First-principles data

crystal & symmetry & case & functional & atomic volume [Å3/atom] & expt. \\
\hline
rhombohedral Zr$_{2}$W$_{2}$C$_{3}$ & R3m, rhombohedral & -0.5% biaxial strain in the (0001) plane & DFT-PBEsol & 12.4 & - \\
Al2Cu & P-3m1 & +1% biaxial strain in the (0001) plane & DFT (LDA) & 14.1 & unstrained Al2Cu (I4/mcm): volume = 14.96 Å³/atom (diffraction) \\
hexagonal Ag$_{9}$InSb$_{2}$ & P$\bar{6}$m2, hexagonal & - & optB88-vdW & 20.3 & - \\
monoclinic Pt$_{3}$PdGe$_{2}$Si$_{2}$ & Pm, monoclinic & at 4 GPa & DFT (r2SCAN) & 15.4 & - \\